We ran DFT (PBEsol) on Cu2InGaO4 [P-3m1] (at 3 GPa) (remark: doubtful) and found that its hole mass (harmonic mean over directions) is 2.879 m_e.
We ran DFT (PBE) on cubic rubidium auride [Pm-3m] ((001) biaxial strain, ε = -1.5%) and found that its volume is 36.3 Å³ per atom. Experimentally, unstrained RbAu (Pm-3m) has a volume of 34.64 Å³/atom (diffraction).
When trigonal Se3 Sn2 Te3 Zr1 [P3m1] is calculated with optB88-vdW, the volume is 29.5 Å³ per atom.
When rhombohedral B1 N2 Sc1 [R3m] is calculated with DFT (PBEsol) (remark: doubtful: the cell is unstable against strain in DFT), the elastic constant C11 is 124.2 GPa, the elastic constant C12 is 217.8 GPa, the elastic constant C13 is 125.0 GPa, the elastic constant C33 is 522.4 GPa and the elastic constant C44 is -193.7 GPa.
When monoclinic Nb1 O5 V1 [Cm] is calculated with DFT (PBEsol), the mean electron effective mass is 1.28 electron masses.
We ran PBE+D4 on InGaN2 [P3m1] and found that its bulk modulus is 147 GPa.
We ran SevenNet-0 (machine-learned potential) on tetragonal Ge1 O4 Si1 [P-421m] and found that its volume is 8.8 Å³ per atom.
When hexagonal N3 Ta2 W1 [P-6m2] (lattice parameters set to WMo2N3 values) is calculated with DFT (PBEsol), the density of states within about 0.2 eV of the Fermi level is 0.330 states/eV per atom.
When Ru2Nb3C2N3 [Amm2] is calculated with LAK, the density of states within about 0.2 eV of the Fermi level is 0.443 states/eV per atom.
When V2S5 [I4/mmm] is calculated with r2SCAN meta-GGA (remark: doubtful: it includes the strain energy of another functional's geometry), the formation energy is -0.44 eV per atom.
We ran PBE0@PBE on rhombohedral Al1 In1 O3 [R3c] ((0001) biaxial strain, ε = +1.5%) and found that its theoretical smallest direct gap is 4.356 eV.
We ran PBE+D3(BJ) on rhombohedral As1 B3 Ga2 N4 [R3m] ((0001) biaxial strain, ε = +2.4%) and found that its volume is 9.9 Å³ per atom.
When monoclinic Ge1 Hf1 Si1 Ti1 [Pm] ((001) biaxial strain, ε = -3%) is calculated with r2SCAN meta-GGA, the density of states within about 0.2 eV of the Fermi level is 0.345 states/eV per atom, the energy relative to the unstrained cell is 24.96 meV/atom and the mean in-plane stress, positive in tension is -8.261 GPa.
We ran DFT (PBE) on tetragonal Cs1 N2 [I4/mmm] and found that its formation energy is -0.38 eV per atom.
When monoclinic Mo3 Se2 Te6 W1 [Cm] is calculated with rev-vdW-DF2, the formation energy is -0.30 eV per atom.
We ran DFT (PBEsol) on LiInO2 [R-3m] (+0.75% uniaxial strain along [0001]) (remark: without LO-TO splitting) and found that its highest zone-center phonon frequency is 483 cm⁻¹.
When rhombohedral K2Sn2O3 is calculated with DFT-LDA, the hole mass (harmonic mean over directions) is 0.141 m_e.
When cubic Al1 Cu2 Ni1 [F-43m] (pressurized to 6 GPa) is calculated with r2SCAN meta-GGA, the density of states within about 0.2 eV of the Fermi level is 0.374 states/eV per atom and the mean Fermi velocity is 8.525 10⁵ m/s.
We ran r2SCAN meta-GGA on zinc-blende hafnium(IV) carbide [F-43m] and found that its density is 9.996 g/cm³, its mean distance to the nearest neighbour is 2.174 Å, its lattice constant a is 5.021 Å and its mean distance from the Hf site to its 4 nearest neighbours is 2.174 Å. Experimentally, HfC (Fm-3m) has a density of 12.2 g/cm³ (ceramic, bulk density).
We ran DFT (PBE) on rhombohedral Al2 Ga1 In1 P4 [R3m] (biaxially strained by -3% in the (0001) plane, cell otherwise fixed) and found that its energy relative to the unstrained cell is 24.69 meV/atom and its mean in-plane stress, positive in tension is -6.276 GPa.
When cubic Ni1 Si1 V1 [F-43m] ((111) biaxial strain, ε = +4.5%) is calculated with DFT (PBE), the net magnetic moment is 0.32 μB per atom.
We ran HSE06@PBE on InSbSe2Te [R3m] (-1% biaxial strain in the (0001) plane) (remark: doubtful: the step to a band edge, which was taken from another method's bands, may not hold here) and found that its theoretical band gap is 0.32 eV.
When Co [Fm-3m] is calculated with DFT (PBEsol), the elastic Debye temperature is 539.1 K. As measured, Co (Fm-3m) has a Debye temperature of 410 K (cubic).
When monoclinic Cr3 N7 Zr4 [C2/m] is calculated with r2SCAN meta-GGA, the net magnetic moment is 0.57 μB per atom.